* orthorhombic Sc3GeS2(001) surface (Immm), 5.6-Å-thick slab: r2SCAN+SOC computed band gap 0.00 eV
* tetragonal V4Pt5Au (P4/mmm): vdW-DF3-opt2 computed band gap 0.00 eV
* tetragonal AgSn4(101) surface (P4/nbm), 8.8-Å-thick slab: hybrid DFT (HSE06) computed band gap 0.00 eV
* monoclinic Na2Cu2ZrS4 (C2/m): HSE12s computed band gap 0.91 eV
* tetragonal KTlCl4 (I4_1/a): DFT (r2SCAN) computed band gap 2.78 eV
* tetragonal BaMgPH (P4/nmm): HSE03 computed band gap 2.05 eV
* rhombohedral PdNiF6(10-10) surface (R-3), 4.3-Å-thick slab: hybrid DFT (HSE06) (remark: doubtful: the run may have ended in a false, metastable or unconverged electronic or spin state) computed band gap 0.00 eV
* MgPb2I6 (C2/m), sheet, 1 layer: HISS+SOC computed band gap 2.75 eV
* rhombohedral Mg2Pt3Si (R-3m): hybrid DFT (HSE06) computed band gap 0.00 eV
* tetragonal Zr4NbN4(100) surface (I4/m), 14.1-Å-thick slab: HSEsol computed band gap 0.00 eV
* LaCoGe2, (001) film, around 8 angstroms thick, outermost cobalt swapped out for nickel: hybrid DFT (HSE06) computed band gap 0.00 eV
* UMoN4 (P4/mmm): DFT (r2SCAN) computed band gap 0.00 eV
* tetragonal Y2Sc2CSn2 (I4/mmm): hybrid DFT (HSE06) computed band gap 0.00 eV
* rhombohedral CuGePSe(11-20) surface (R3m), 9.6-Å-thick slab: hybrid DFT (HSE06) computed band gap 0.64 eV
* monoclinic BaAgF6(010) surface (C2/m), 3.8-Å-thick slab: DFT-LDA computed band gap 0.00 eV
* Ba2CaF6 (Immm), (010) surface, 11.9 Å film: HISS computed band gap 5.76 eV
* Y5P4Sb (R-3m): DFT (PBEsol) computed band gap 0.00 eV
* LaPtGa2, (001) film, ~9 Å thick, indexed on the ordered crystal's axes, outermost Ga replaced by Al: hybrid DFT (HSE06) computed band gap 0.00 eV
* monoclinic Al2Cu (P2_1/m): hybrid DFT (HSE06) computed band gap 0.00 eV [expt.: Al2Cu (Al2Cu type, I4/mcm): band gap 0 eV (a metal, no gap)]
* hexagonal Ta2NbVN4(11-20) surface (P-6m2), 7.2-Å-thick slab: r2SCAN+rVV10 (remark: doubtful) computed band gap 0.00 eV
* orthorhombic CsRbPdS2(100) surface (Imm2), 11.0-Å-thick slab: DFT (PBEsol) computed band gap 0.40 eV
* monoclinic Rh2AsBi(100) surface (P2_1/c), 7.6-Å-thick slab: WC computed band gap 0.00 eV
* tetragonal Ta5WAu2 (P-4m2): hybrid DFT (HSE06) computed band gap 0.00 eV
* tetragonal CaRu2C2(100) surface (I4/mmm), 5.7-Å-thick slab: hybrid DFT (HSE06) computed band gap 0.00 eV
* monoclinic Ni2GaS3 (Cc): vdW-DF3-opt2 computed band gap 0.00 eV
* tetragonal La2PdO2 (I4/mmm): HSEsol computed band gap 0.38 eV
* tetragonal NaAuC2(110) surface (P4/mmm), 10.5-Å-thick slab: hybrid DFT (HSE06) computed band gap 2.50 eV
* orthorhombic MgCdSSe(100) surface (Pmn2_1), 4.2-Å-thick slab: MGGAC computed band gap 3.73 eV
* monoclinic K2TeBr4I2 (C2/m): hybrid DFT (HSE06) computed band gap 2.58 eV
* stishovite (silicon dioxide), (100) slab, 6.3-Å-thick slab: revTPSS computed band gap 4.99 eV [expt.: bulk SiO2 (P42/mnm): optical gap 8.75 eV (single crystal, 290 K, optical absorption threshold)]
* MnP-type nickel germanide(010) surface, 6.9-Å-thick slab: DFT (r2SCAN) computed band gap 0.00 eV
* rhombohedral MgCdHg2Te4 (R3m): HSE12 computed band gap 1.00 eV